Calculated properties

Formula  Space group  Case  Theory  Remark  Result  experiment
CsKAuSb  P21/m  -  PBEsol  -  electron effective mass 0.36 m_e  -
MAX-phase Ti2CGe  -  +0.5% biaxial strain in the (10-10) plane  r2SCAN  -  density of states within about 0.2 eV of the Fermi level 0.391 states/eV per atom; energy relative to the unstrained cell 0.759 meV/atom; mean in-plane stress, positive in tension 1.758 GPa  -
BiTaO4  C2  -  HSE06  -  calculated smallest direct gap 3.998 eV; median energy of the optical transitions 7.754 eV  BiTaO4 (P-1): band gap = 3.06 eV (powder, UV-vis diffuse reflectance)
TaPt8  I4/mmm  -  r2SCAN  -  density of states within about 0.2 eV of the Fermi level 0.827 states/eV per atom  -
WPtCu  I4mm  -  MACE-MPA-0 (machine-learned potential)  without LO-TO splitting  highest zone-center phonon 215 cm-1  -
GdVO4  I41/amd  -  r2SCAN  without LO-TO splitting  highest zone-center phonon 905 cm-1  highest zone-centre phonon = 884 cm⁻¹ (Raman)
In3AlAs4  R3m  on the lattice of In3AlP4  HSE06  -  calculated smallest direct gap 1.411 eV  -
InTaO4  C2/m  -  PET-OMAD-S (machine-learned potential)  -  volume 14.3 Å³/atom  InTaO4 (P2/c): volume = 11.98 Å³/atom (diffraction)
La4Se5S  Pm  -  AM05  -  hole mass (harmonic mean over directions) 0.732 m_e  -
AuSb  Fm-3m  -  LDA  -  volume 22.2 Å³/atom  -
LaNiCuGa  R3m  +3% uniaxial strain along [1-100], other dimensions held  MACE-MPA-0 (machine-learned potential)  without LO-TO splitting  highest zone-center phonon 192 cm-1  -
Co2RhAl  P4/mmm  -  r²SCAN+rVV10  -  magnetic moment 0.97 μB/atom  -